Simulation summary

ZrVCu2Pb4 (P4mm) / WC (remark: doubtful: it includes the strain energy of another functional's geometry) / formation energy from the elements 0.16 eV per atom
TaPd7 (C2/m) / SCAN / formation energy from the elements -0.33 eV per atom
Ru6BSi2 (P-62m) / PBEsol+SOC / calculated E_gap 0.00 eV
Ag8Sn (I4/mmm) / DFT-r2SCAN / ρ 10.10 g/cm3 / average distance from each atom to its closest neighbor 2.893 Å / a-axis lattice constant 8.806 Å / length of lattice vector c 4.165 Å / average distance from the Sn site to its 12 nearest neighbors 2.965 Å
Li2CdTe2 (P21/m), at a pressure of 1.5 GPa / PBE0 / calculated minimum direct band gap 2.272 eV
InSnTe2 (P4/mmm) / DFT-PBEsol / atomic volume 29.9 Å³/atom
VGe2 (P6222), +3.6% biaxial strain in the (11-20) plane / revTPSS / N(E) within ~0.2 eV of E_F 0.683 states/eV per atom
BaAlBO3F2 (P63/m), at a pressure of 12 GPa / DFT-PBEsol / atomic volume 10.7 Å³/atom; vs measured: BaAlBO3F2 (P63/m) at ambient pressure: volume = 12.12 Å³/atom (diffraction)
Zr4P3O (Cmmm) / DFT-PBEsol / formation energy from the elements -1.59 eV per atom
MgCdS2 (Amm2) / DFT-PBEsol / G_H 10.73 GPa / VRH Young's modulus 28.51 GPa / ν_VRH 0.328 / polycrystalline longitudinal elastic wave velocity v_l 3.535 km s⁻¹ / v_t (polycrystal) 1.788 km s⁻¹
WCuAl (Imma) / DFT-r2SCAN / atomic volume 13.3 Å³/atom
Ba2UCrO6 (P4/mmm), ordering with P4/mmm symmetry, 33% of pairs unlike / PBEsol+SOC / highest spin moment of any atom 2.712 μB / magnitude of the largest atomic orbital magnetic moment 0.885 μB / total-energy difference E − E(ordered Fm-3m) 82.08 meV per atom
Co2FeB2 (P4/mbm), constrained to the W2FeB2 lattice / PBEsol+DMFT / largest persistent d-electron local moment in the paramagnet 2.248 μB / largest unscreened (instantaneous) d-shell local moment 2.578 μB
Cd3SbBr3 (Pm) / BLYP / v_t (polycrystal) 1.144 km s⁻¹ / Debye temperature from elastic constants 109.7 K
TaSnS2Se2 (P-3m1) / LDA+SOC / N(E) within ~0.2 eV of E_F 0.404 states/eV per atom
InGa3AsBi3 (Amm2) / DFT-PBEsol / atomic volume 30.8 Å³/atom
Pt4AuCu5 (P4/mmm) / DFT-PBEsol / formation energy from the elements -0.12 eV per atom
C3Te2 (Cmce) / DFT-r2SCAN (remark: doubtful: it includes the strain energy of another functional's geometry) / formation energy from the elements 1.02 eV per atom
Ba4SbTe2I (I4/mmm) / PET-MAD-S 1.6+D3(BJ) (machine-learned potential) (remark: without LO-TO splitting) / maximum zone-center phonon frequency (no LO-TO splitting) 132 1/cm
WCl3Br (C2/m), at a pressure of 2 GPa / PBE0 / calculated minimum direct band gap 1.922 eV
Nb2MoS4Se2 (P-6m2) / r²SCAN+rVV10 / atomic volume 20.5 Å³/atom
Pt5Cu (P4/mmm) / DFT-r2SCAN / atomic volume 14.7 Å³/atom
M'-LuTaO4, +2% equibiaxial strain in (100) / DFT-r2SCAN / m_e* 2.07 m₀
NbMoC2 (P-62m) / DFT-PBEsol / calculated E_gap 0.00 eV